DFT results

Experimentally, Sb2SeTe2 (R-3m) has a band gap of 0.34 eV (296 K, optical transmission). At the r²SCANh level, tetradymite-type Sb2SeTe2 (remark: doubtful) shows a theoretical largest spacing between adjacent energy levels near the Fermi level of 0.538 eV and a theoretical highest occupied to lowest unoccupied eigenvalue gap of 0.538 eV. In experiments on undoped SnSe2 (P-3m1), the band gap is 1.2 eV (300 K, optical absorption). According to LDA, a Cd substitutional on Sn in 1T-SnSe2 (1 out of 9) has a theoretical largest spacing between adjacent energy levels near the Fermi level of 0.235 eV and a theoretical highest occupied to lowest unoccupied eigenvalue gap of 0.000 eV. According to HSE06, a S substitutional on O (4-fold site) in Cu2WO5 (C2/m) (1 out of 20) (remark: doubtful) has a theoretical largest spacing between adjacent energy levels near the Fermi level of 2.387 eV. According to HSE06, Zr3PbO8 (I-42m) has a theoretical largest spacing between adjacent energy levels near the Fermi level of 3.839 eV and a theoretical highest occupied to lowest unoccupied eigenvalue gap of 3.839 eV. At the r2SCAN level, a Cd substitutional on Si in In2Si2O7 (Fd-3m) (1 out of 8) shows a theoretical largest spacing between adjacent energy levels near the Fermi level of 1.997 eV and a theoretical highest occupied to lowest unoccupied eigenvalue gap of 0.261 eV. At the PBEsol level, CuGaCl2I2 (P1) shows a theoretical largest spacing between adjacent energy levels near the Fermi level of 1.984 eV and a theoretical highest occupied to lowest unoccupied eigenvalue gap of 1.984 eV. In the lab, undoped Cu2CdGeSe4 (α, stannite type, I-42m) shows a band gap of 1.29 eV. According to HSE06, Ag substituting for Cd in Cu2CdGeSe4 (Pc) (1 in 4) has a theoretical largest spacing between adjacent energy levels near the Fermi level of 0.945 eV and a theoretical highest occupied to lowest unoccupied eigenvalue gap of 0.000 eV. According to r2SCAN, a neutral S-site vacancy in ordered Mg0.5Cd0.5S0.5Te0.5 (I2_12_12_1) (calculated in a cell of 32 atoms) has a theoretical largest spacing between adjacent energy levels near the Fermi level of 1.621 eV and a theoretical highest occupied to lowest unoccupied eigenvalue gap of 1.621 eV.